Computed values

Crystal	Space group	Case	Functional	Remark	Result	experimental value
chalcopyrite MgSiP₂	I-42d	-	HSE06	-	calculated band gap 2.0 eV	band gap = 2.34 eV (chalcopyrite, UV-vis-NIR transmittance)
Zr₂WSiGe	P2/m	4/4 superlattice	MGGAC	-	density of states within about 0.4 eV of the Fermi level 0.321 states/eV per atom	-
CoNiCuAl₃	Pmmm	1/1 superlattice	SOGGA	doubtful: it includes the strain energy of another functional's geometry	formation energy -0.5 eV/atom	-
Zr3Ta3Al2	R32	-	HSE06	-	calculated band gap 0.0 eV	-
PbSnSSe	Cm	-	rev-vdW-DF2	doubtful	mean electron effective mass 0.22 m_e	-
Nb2Mo2C3	R-3m	2 + 2 superlattice	HSE12	-	density of states within about 0.4 eV of the Fermi level 0.328 states/eV per atom	-
ordered Sn₀.₅Ge₀.₅O₂	Cmmm	-	HSE06	-	onset of strong absorption (10 per μm) 5.292 eV; reflectance at 589 nm 9.604 %; refractive index at 589 nm 1.898; extinction coefficient at 589 nm 0.000; refractive index at 193 nm 2.094; extinction coefficient at 193 nm 0.235	-
CaCoAuSi₂	I-4m2	-	HSEsol	-	calculated band gap 0.0 eV	-
Hf2RuRh	P4/mmm	1 + 1 superlattice	HSE06	doubtful: it includes the strain energy of another functional's geometry	formation energy -1.0 eV/atom	-
HfZrCuAgSn₄	Pmm2	1/1 superlattice	PET-OMat-S (machine-learned potential)	-	bulk modulus 88 GPa	-
Hf₄Cr₂ZnCd	Pmmm	1/1 superlattice	r2SCAN+rVV10	-	calculated band gap 0.0 eV	-
NiIrGe₂	Pmc2₁	1/1 superlattice	HSE06	-	calculated band gap 0.0 eV	-